DFT results

trigonal Zn6As3BrCl2 in No. 157, (10-10) surface, thickness t = 12.3 Å by PET-MAD-S 1.6 (machine-learned potential) => γ_surf 0.19 J/m2
CaMg2 in P63/mmc, neutral Mg-on-Ca antisite, 36-atom cell, Mg-rich by r2SCAN => energy of formation 0.24 eV
hcp zirconium, hafnium on a lattice site, with 6.25% hafnium by LDA => N(E) within ~0.4 eV of E_F 1.140 states/eV per atom
Ni in Fm-3m, (111) surface, 8.0 Å film by PBEsol => γ_surf 2.29 J/m2; vs measured: Ni (Fm-3m): mean surface energy 2.28 J/m² (crystal-vapor)
GeBiSbSe4, isolated sheet by PBEsol => lattice parameter a 3.990 angstrom, average nearest-neighbor distance ⟨d_NN⟩ 2.779 angstrom, geometric thickness (center to center of the outermost atoms) 10.39 angstrom, mean separation ⟨d⟩ between germanium and its 3 closest neighbors 2.620 angstrom
cubic Na3CaYSe4 in No. 215, lanthanum substitutional on yttrium, 1/4 substitution by HSE06 => calculated maximum gap around the Fermi energy 3.553 eV, calculated E_LUMO − E_HOMO 3.553 eV
SnSiC2 in P3m1, neutral Si vacancy (site 1 of 3), 36-atom cell, from the pure elements by PBE (remark: doubtful: it includes the strain energy of another functional's geometry) => energy of formation 6.93 eV
CoCu2 in I4/mmm, (001) surface, 5.6 Å film by PBE => average nearest-neighbor distance ⟨d_NN⟩ 2.497 angstrom, slab thickness between the outermost nuclei 3.630 angstrom, minimum nearest-neighbour distance 2.497 angstrom
brucite MgH2O2 in No. 164 by LDA (remark: doubtful: it includes the strain energy of another functional's geometry) => formation enthalpy -2.01 eV atom⁻¹; vs measured: formation enthalpy -924.3 kJ/mol (at 298 K)
tetragonal SnTiO4 in No. 109 by rigid-ion Morse (force field) => atomic volume 11.2 Å³/atom
Ag3Sb in Pmmn, (100) surface, 7.4 Å film by PBE => N(E) within ~0.2 eV of E_F 0.314 states/eV per atom
tetragonal TiTa2Co9 in No. 123 by PBE => N(E) within ~0.4 eV of E_F 1.074 states/eV per atom